{"compound": "Na3LiS4", "space_group": "P-3m1", "system": "(0001)-plane biaxial strain: +1.2%", "method": "DFT-PBEsol", "electron band mass [m_e]": 0.73}
{"compound": "Ru2CoNiAl4", "space_group": "R-3m", "system": "+2.4% uniaxial strain along [0001]", "method": "DFT-PBE", "lattice parameter a [Å]": 4.135, "lattice constant c [Å]": 20.84, "mass density [g/cm³]": 6.905, "average nearest-neighbor distance ⟨dNN⟩ [Å]": 2.528, "shortest Co–neighbor distance in the first coordination shell [Å]": 2.526, "distance from cobalt to the furthest atom in its first coordination sphere [Å]": 2.582}
{"compound": "TaSe2", "system": "sheet", "method": "DFT (LDA)", "DOS within ~0.2 eV of EF [states/eV per atom]": 0.612}
{"compound": "Co2PtNi9", "space_group": "P4/mmm", "method": "PET-OMat-S (machine-learned potential)", "cell volume per atom [Å3/atom]": 11}
{"compound": "layered lithium cobalt dioxide", "space_group": "R-3m", "system": "+1% [0001] uniaxial strain", "method": "vdW-DF-cx", "cell volume per atom [Å3/atom]": 8, "lab value": "unstrained LiCoO2 (R-3m): volume = 8.04 Å³/atom (298 K, diffraction)"}
{"compound": "MnCoP", "space_group": "Pnma", "system": "(100)-plane biaxial strain: -0.5%", "method": "DFT-PBEsol", "distance from phosphorus to the furthest atom in its first coordination sphere [Å]": 2.480, "strain along the (100) plane normal [%]": 0.490}
{"compound": "calomel (mercury monochloride)", "method": "PBEsol+D3(BJ)", "enthalpy of formation [eV per atom]": -0.6, "lab value": "formation enthalpy = -264.9 kJ/mol for Hg2Cl2 (calomel, 298.15 K)"}
{"compound": "CsPbI2Br", "space_group": "P4/mmm", "method": "DFT (LDA)", "calculated energy gap [eV]": 1.0}
{"compound": "InAl2N3", "space_group": "P-3m1", "method": "hybrid DFT (HSE06)", "calculated smallest valence-to-conduction band gap at the same k-point [eV]": 2.754}
{"compound": "Mg2GeSnO6", "space_group": "Cc", "system": "(100)-plane biaxial strain: +0.5%", "method": "r2SCAN+D3(BJ)", "electron band mass [m_e]": 0.39}
{"compound": "Ba2NF", "space_group": "P-3m1", "method": "DFT-PBEsol", "cell volume per atom [Å3/atom]": 22}
{"compound": "NaCuClI", "space_group": "R3m", "system": "P = 2 GPa", "method": "DFT-PBEsol", "cell volume per atom [Å3/atom]": 24}
{"compound": "HfZrO4 (hafnium zirconate)", "space_group": "I4_1/a", "system": "+0.5% [001] uniaxial strain", "method": "DFT (r2SCAN)", "lattice parameter a [Å]": 5.064, "lattice constant c [Å]": 10.45, "mass density [g/cm³]": 8.269, "average nearest-neighbor distance ⟨dNN⟩ [Å]": 2.050, "shortest O–neighbor distance in the first coordination shell [Å]": 2.044, "distance from oxygen to the furthest atom in its first coordination sphere [Å]": 2.081}
{"compound": "CuAlTe2 (copper aluminium ditelluride)", "space_group": "Amm2", "method": "DFT (LDA)", "enthalpy of formation [eV per atom]": -0.1}
{"compound": "Mn6AgZnN2", "space_group": "P4/mmm", "method": "DFT-PBEsol", "net spin moment [μ_B/atom]": 1.1}
{"compound": "Ga2AlPAs2", "space_group": "Cm", "system": "(001)-plane biaxial strain: +2%", "method": "HSE06@PBE", "calculated energy gap [eV]": 1.8}
{"compound": "cubic barium metatitanate", "system": "+1% [110] uniaxial strain", "method": "DFT-PBEsol", "electron band mass [m_e]": 0.57, "lab value": "BaTiO3 (P4mm): electron mass = 6.5 m_e (n-type)"}
{"compound": "PdNi3Al4", "space_group": "P4/mmm", "method": "PET-OMat-S (machine-learned potential)", "cell volume per atom [Å3/atom]": 13}
{"compound": "NaEu2AlP3", "space_group": "C2/m", "method": "PBE+U", "largest local magnetic moment (spin contribution) [μ_B]": 6.730}
{"compound": "In3GaNAs3", "space_group": "Pmm2", "method": "WC", "enthalpy of formation [eV per atom]": -0.1}
{"compound": "Na4MgTe2Cl2", "space_group": "I4/mmm", "system": "-0.75% [110] uniaxial strain", "method": "DFT-PBE", "remark": "without LO-TO splitting", "highest-frequency Γ mode without LO–TO splitting [1/cm]": 283}
{"compound": "B2 caesium chloride", "system": "(111)-plane biaxial strain: +1%, cell clamped out of plane", "method": "DFT-PBEsol", "calculated smallest valence-to-conduction band gap at the same k-point [eV]": 5.162, "lab value": "unstrained CsCl (Pm-3m): band gap = 8.3 eV"}
{"compound": "Fe2PtNi5", "space_group": "Pmm2", "system": "+3% [001] uniaxial strain", "method": "DFT-PBEsol", "lattice parameter a [Å]": 3.533, "b-axis length [Å]": 3.534, "lattice constant c [Å]": 14.59, "mass density [g/cm³]": 10.94, "average nearest-neighbor distance ⟨dNN⟩ [Å]": 2.486, "shortest Ni–neighbor distance in the first coordination shell [Å]": 2.476}
{"compound": "thorianite (thorium(IV) oxide)", "method": "PBEsol+SOC", "cell volume per atom [Å3/atom]": 14, "lab value": "volume = 14.63 Å³/atom (diffraction)"}